Calculated properties

PBE+D3(BJ) run on Bi1 H2 S6 Ta1 (#146) finished: E_form = -0.20 eV atom⁻¹
SevenNet-l3i5 (machine-learned potential) run on O2 Pb1 Te1 Ti1 (#123) finished: single-crystal elastic constant C44 = 3.13 GPa, polycrystalline Poisson's ratio ν (Hill average) = 0.355
r²SCAN run on SrTiN2 (P4/nmm), at 15 GPa finished: harmonic mean of the directional hole effective masses = 0.377 m_e
SevenNet-0 (machine-learned potential) run on Ge1 O8 Si1 Sn2 (#5), +1.5% (100) biaxial strain finished: ΔE vs. the undeformed cell = 0.558 meV/atom, average in-plane normal stress (+ tensile, − compressive) = 0.338 GPa
PBE run on germanium(IV) nitride (Ge3N4) (#220), -1.5% (110) biaxial strain finished: cell volume per atom = 11.3 A^3/atom
PBE+D3(BJ) run on 1T-HfSe2 (P-3m1), +3% biaxial strain in the (0001) plane (remark: without LO-TO splitting) finished: highest Γ-point phonon frequency = 205 cm^-1
PBE0@PBE run on orthorhombic strontium hydride finished: calculated minimum direct band gap = 5.671 eV
SCAN run on Ag2 In1 La1 (#225), +3% (110) biaxial strain finished: cell volume per atom = 23.7 A^3/atom; vs experimental value: unstrained Ag2 In1 La1 (Fm-3m): volume 22.90 Å³/atom (diffraction)
PBEsol run on InAlC (F-43m) (remark: doubtful) finished: average Fermi velocity = 10.81 10⁵ m/s
HSE06 run on Co1 Ge2 Ir1 (#4) (remark: doubtful: the gap is so narrow that the bands may be crossed or inverted) finished: calculated VBM–CBM gap = 0.11 eV
PBE run on Pb1 Sb2 Ti1 (#160), uniaxially strained by -2.4% along [0001] finished: ΔE vs. the undeformed cell = 1.065 meV/atom, uniaxial normal stress (compression negative) = -0.325 GPa
PBEsol run on trichromium silicide (Cr3Si) (#225), +1% (110) biaxial strain finished: cell volume per atom = 11.4 A^3/atom; vs experimental value: unstrained Cr3Si (Pm-3n): volume 11.81 Å³/atom (diffraction)
PBE+U run on Ag4Cr3AlO8 (C2/m) finished: magnetic moment = 0.19 μB/atom
revPBE run on Br4 Cd1 Hg1, two-dimensional (2D) nanosheet finished: calculated VBM–CBM gap = 2.25 eV
RPBE run on In1 N4 Sc3 (#65) finished: calculated VBM–CBM gap = 0.87 eV
SevenNet-0 (machine-learned potential) run on Ta4NbC5 (R-3m) finished: E_form = -0.62 eV atom⁻¹
MACE-MPA-0 (machine-learned potential) run on ScInN2 (R-3m), -4.5% uniaxial strain along [0001] finished: cell volume per atom = 11.8 A^3/atom
LDA run on Au1 Ga1 Te2 (#156), -2% (0001) biaxial strain finished: density of states within about 0.2 eV of the Fermi energy = 0.385 states/eV per atom, ΔE vs. the undeformed cell = 6.407 meV/atom, average in-plane normal stress (+ tensile, − compressive) = -1.646 GPa
PW91 run on inverse trirutile Cr2TeO6 (remark: not the ground state) finished: magnetic moment = 0.64 μB/atom
rev-vdW-DF2 run on Mo1 Se3 Ta1 Te1 (#156), ε = -1.5% along [1-100], all other strain components zero finished: average nearest-neighbor distance = 2.597 angstrom, minimum first-shell distance around Se = 2.554 angstrom, maximum first-shell bond length around selenium = 2.580 angstrom
PET-OMAD-S (machine-learned potential) run on Al2 Ga3 N6 Y1 (#8) finished: lowest zone-center optical phonon frequency (negative if imaginary) = 90.30 cm^-1
r²SCAN run on pre-perovskite PbTiO3 (I4/m), -1.5% biaxial strain in the (110) plane (remark: doubtful: it includes the strain energy of another functional's geometry) finished: ΔE vs. the undeformed cell = -0.331 meV/atom
AM05 run on Mg2 N2 Sr1 (#99) finished: cell volume per atom = 16.5 A^3/atom
PBE run on YAl3N4 (Pm-3m), on the lattice of YSc3N4 finished: calculated VBM–CBM gap = 0.32 eV
PBEsol run on Cl4 Cr3 In1 O4, two-dimensional (2D) nanosheet, biaxial strain ε_∥ = +0.75% finished: magnetic moment = 0.75 μB/atom
GW (G₀W₀@LDA) run on Li1 Na1 O1 (#194) finished: calculated VBM–CBM gap = 5.25 eV
r²SCAN run on Al2 Lu1 O6 Y1 (#121) finished: E_form = -3.56 eV atom⁻¹
vdW-DF-C09 run on zinc silicon nitride (ZnSiN2) (#160) finished: single-crystal elastic constant C13 = 94.54 GPa, single-crystal elastic constant C33 = 366.7 GPa, single-crystal elastic constant C44 = 76.87 GPa
SCAN run on Ba2 Cu3 Lu1 O6 (#123), ε = +2.4% along [001], all other strain components zero (remark: doubtful) finished: density of states within about 0.4 eV of the Fermi energy = 0.233 states/eV per atom
SevenNet-0 (machine-learned potential) run on Hf1 Nb1 O8 Zr2 (#115) finished: lowest zone-center optical phonon frequency (negative if imaginary) = 13.19 cm^-1
PBE run on S1 Se1 Sn2 (#166) finished: D_calc = 5.508 g cm⁻³, average nearest-neighbor distance = 2.953 angstrom, unit cell dimension a = 4.206 angstrom, unit-cell edge length c = 20.57 angstrom, ⟨d⟩ from the Sn site to its 6 NNs = 2.973 angstrom
LDA run on Cl3 In4 N3, two-dimensional (2D) nanosheet (remark: doubtful) finished: CBM depth below vacuum = 4.80 eV